First-principles data

| Formula | Symmetry | Case | measured | Theory | Remark | Result |
|---|---|---|---|---|---|---|
| PbVAsO6 | P312 | neutral O vacancy, 27-atom cell | - | hybrid DFT (HSE06) | doubtful | calculated largest gap near E_F 1.984 eV |
| Zn2HgCdSe4 | #1 | - | - | hybrid DFT (HSE06) | - | calculated largest gap near E_F 1.207 eV; calculated E_LUMO − E_HOMO 1.207 eV |
| ZnCuP2O7 | #5 | neutral Cu_i, supercell of 33 atoms | - | r²SCANh | - | calculated largest gap near E_F 1.953 eV; calculated E_LUMO − E_HOMO 0.141 eV; cell spin magnetic moment 2 μ_B; maximum site-projected spin moment 0.624 μ_B |
| Zn5CdS5Se | #8 | neutral S_i, supercell of 36 atoms | - | ωB97X | - | calculated largest gap near E_F 7.266 eV; calculated E_LUMO − E_HOMO 7.266 eV |
| wolframite-type nickel(II) molybdate | - | - | band gap 1.7 eV (polycrystal, 295 K, optical reflectance edge); NiMoO4 (C2/m): ordered moment 1.62 μB (for Ni, 1.5 K, neutron powder diffraction) | hybrid DFT (HSE06) | not the ground state | calculated largest gap near E_F 3.101 eV; calculated E_LUMO − E_HOMO 3.101 eV; maximum site-projected spin moment 1.731 μ_B |
| orthorhombic magnesium silicon nitride | #33 | Ca_Mg, substituted fraction x = 1/8 | undoped MgSiN2 (wurtzite-type superstructure, orthorhombic, Pna21): band gap 5.6 eV (powder, X-ray absorption and emission spectroscopy) | DD-r²SCANH | - | calculated largest gap near E_F 6.414 eV; calculated E_LUMO − E_HOMO 6.414 eV |
| double perovskite strontium aluminum tantalate | #225 | Se_Ta, substituted fraction x = 1/4 | - | DD-r²SCANH | - | calculated largest gap near E_F 2.297 eV; calculated E_LUMO − E_HOMO 2.131 eV; cell spin magnetic moment 1 μ_B; maximum site-projected spin moment 0.175 μ_B |
| ZnCdSiO4 | #8 | Sb_Zn (3-fold site), substituted fraction x = 1/4 | - | PBEsol+D3(BJ) | - | calculated largest gap near E_F 1.037 eV; calculated E_LUMO − E_HOMO 0.000 eV |
| FeSeS | #198 | neutral Se_S, supercell of 24 atoms | - | rMS-RPBEl | - | calculated largest gap near E_F 0.680 eV; calculated E_LUMO − E_HOMO 0.680 eV |
| SbAsO3 | - | sheet | - | r²SCAN+D3(BJ)-ATM | - | calculated largest gap near E_F 4.519 eV; calculated E_LUMO − E_HOMO 4.519 eV |
| TiGa2F8 | C2/m | Ge substituting for Ga, 1 in 6 | - | DSH | doubtful | calculated largest gap near E_F 3.707 eV |
| Ga5In3P2As6 | #8 | Bi_As (site 2 of 6), substituted fraction x = 1/18 | - | r²SCAN+D3(BJ)-ATM | - | calculated largest gap near E_F 0.242 eV; calculated E_LUMO − E_HOMO 0.242 eV |
| Li2PdI6 | - | K substituting for Li in a sheet, 1 in 8 | - | DFT (r2SCAN) | - | calculated largest gap near E_F 0.982 eV; calculated E_LUMO − E_HOMO 0.982 eV |
| Cs3SO4F | #215 | Se_F, substituted fraction x = 1/4 | - | r²SCAN+D4 | - | calculated largest gap near E_F 3.997 eV; calculated E_LUMO − E_HOMO 0.000 eV |
| Al6As5Sb | #25 | Ge_Al (site 1 of 4), substituted fraction x = 1/12 | - | PBEsol+D3(BJ) | - | calculated largest gap near E_F 0.453 eV; calculated E_LUMO − E_HOMO 0.000 eV |
| CrZnScO4 | #74 | - | - | DSH | - | calculated largest gap near E_F 6.296 eV; calculated E_LUMO − E_HOMO 6.296 eV; maximum site-projected spin moment 2.669 μ_B |
| K2BaThS4 | P2/m | Sb substituting for S (next to 2 Ba, 3 K and 1 Th), 1 in 16 | - | DD-r²SCANH | doubtful | calculated largest gap near E_F 1.957 eV |
| ThCs2Cl6 | #225 | Ba_Cs, substituted fraction x = 1/8 | - | hybrid DFT (HSE06) | - | calculated largest gap near E_F 6.207 eV; calculated E_LUMO − E_HOMO 0.000 eV; cell spin magnetic moment 1 μ_B; maximum site-projected spin moment 0.111 μ_B |
| SnSi4 | I-4m2 | - | - | evGW0@r²SCAN | - | calculated largest gap near E_F 0.556 eV; calculated E_LUMO − E_HOMO 0.556 eV |
| GeSi11 | #157 | neutral V_Si (site 4 of 5), supercell of 36 atoms | - | hybrid DFT (HSE06) | - | calculated largest gap near E_F 0.232 eV; calculated E_LUMO − E_HOMO 0.000 eV |
| HgGa2Po4 | I-42m | Al substituting for Ga, 1 in 10 | - | B3PW91 | doubtful: the k-mesh, or the interpolation on it, may be too coarse | calculated largest gap near E_F 0.604 eV; calculated E_LUMO − E_HOMO 0.604 eV |
| SnSi4C | #156 | O_C, substituted fraction x = 1/4 | - | r²SCANh | - | calculated largest gap near E_F 0.525 eV; calculated E_LUMO − E_HOMO 0.525 eV |
| LuLa3O6 | #148 | - | - | hybrid DFT (HSE06) | - | calculated largest gap near E_F 5.332 eV; calculated E_LUMO − E_HOMO 5.332 eV |
| Ca3Ga3Si2TaO14 | P321 | S substituting for O (next to 1 Ga and 1 Ta), 1 in 28 | - | hybrid DFT (HSE06) | - | calculated largest gap near E_F 4.646 eV; calculated E_LUMO − E_HOMO 4.646 eV |